## Mg$_{2}$AgGaSe$_{4}$ (I$\bar{4}$2m, tetragonal)
DFT-HSE06 results
volume: 25.8 Å³/atom

## GaIn$_{3}$P$_{3}$As (Pm, monoclinic)
DFT-PBEsol results
volume: 24.7 Å³/atom

## Ta2NbGa2 (P4/mbm)
SevenNet-l3i5 (machine-learned potential) results
volume: 16.9 Å³/atom

## HgZn$_{2}$Se$_{2}$Te (P3m1, trigonal)
Stillinger-Weber (force field) results
volume: 26.2 Å³/atom

## V3C (Cmcm)
PET-MAD-S 1.6 (machine-learned potential) results
volume: 10.7 Å³/atom

## RhPt$_{2}$Sn$_{4}$ (C2/m, monoclinic)
DFT-HSE06 results
volume: 20.7 Å³/atom

## KGaPo$_{2}$ (I4/mcm, tetragonal)
DFT-HSE06 results
volume: 35.2 Å³/atom

## TaNb$_{2}$Si$_{4}$Ge$_{2}$ (P1, triclinic)
OFR2 results
volume: 14.9 Å³/atom

## silica (P6$_{3}$22, hexagonal)
DFT-r2SCAN results
volume: 15.8 Å³/atom
measured: SiO2 (P3221): volume = 12.55 Å³/atom (diffraction)

## Sr$_{2}$Pd (I4/mcm, tetragonal)
DFT-r2SCAN results
volume: 33.7 Å³/atom

## Ca2HFCl2 (P-4m2)
optB88-vdW results
volume: 16.8 Å³/atom

## Mg$_{2}$ZrTiO$_{6}$ (R3, rhombohedral)
DFT-PBEsol results
volume: 10.8 Å³/atom

## Zn$_{3}$AlGa$_{4}$ (R$\bar{3}$m, rhombohedral)
DFT-HSE06 results
volume: 17.2 Å³/atom

## BaAg2Bi2 (P4/nmm)
SevenNet-0 (machine-learned potential) results
volume: 30.2 Å³/atom

## Pr$_{2}$Fe$_{2}$O$_{3}$Se$_{2}$ (I4/mmm, tetragonal)
DFT-PBEsol results
volume: 15.4 Å³/atom

## CuIn$_{2}$ (Fm$\bar{3}$m, cubic)
r2SCAN+D3(BJ)-ATM+SOC results
volume: 20.5 Å³/atom

## CsNa$_{5}$Bi$_{2}$ (P3m1, trigonal)
PET-MAD-S 1.6+D3(BJ) (machine-learned potential) results
volume: 35.7 Å³/atom

## MgSnO3 (R3c)
DFT-r2SCAN results
volume: 11.1 Å³/atom

## CaMgS$_{2}$ (Cmcm, orthorhombic)
DFT-PBEsol results
volume: 21.8 Å³/atom

## FeCo$_{6}$Ga$_{3}$ (P2$_{1}$/m, monoclinic)
DFT-r2SCAN results
volume: 11.6 Å³/atom

## Nb$_{2}$Te (C2/m, monoclinic)
DFT-r2SCAN results
volume: 20.9 Å³/atom

## CrMoC (Ima2)
SevenNet-l3i5 (machine-learned potential) results
volume: 10.5 Å³/atom

## Cu2RhAl3 (P4/mmm)
MACE-MPA-0 (machine-learned potential) results
volume: 13.2 Å³/atom

## PbBi2Po4 (R-3m)
DFT (LDA) results
volume: 34.9 Å³/atom

## Y$_{3}$PdZn$_{3}$Ge$_{2}$ (P$\bar{6}$2m, hexagonal)
DFT-r2SCAN results
volume: 19.6 Å³/atom

## La2Ga2Te2SeS (Pm)
DFT-r2SCAN results
volume: 26.9 Å³/atom

## Ba$_{4}$Zn$_{2}$N$_{2}$SbAs (Pm, monoclinic)
PET-OMat-S (machine-learned potential) results
volume: 28.3 Å³/atom

## Zr$_{12}$Ir$_{2}$Te$_{3}$Se (P$\bar{6}$, hexagonal)
DFT-r2SCAN results
volume: 21.4 Å³/atom

## AlTiTaO6 (P42nm)
DFT-r2SCAN results
volume: 10.3 Å³/atom

## Cs$_{2}$TaVCl$_{12}$ (P2/m, monoclinic)
MACE-MPA-0 (machine-learned potential) results
volume: 35.0 Å³/atom

## CdZn$_{2}$P$_{2}$ (C2/m, monoclinic)
PET-OMat-S (machine-learned potential) results
volume: 18.7 Å³/atom

## wolframite-type zinc molybdate
DFT-r2SCAN results
volume: 10.9 Å³/atom
measured: ZnMoO4 (P-1): volume = 14.27 Å³/atom (diffraction)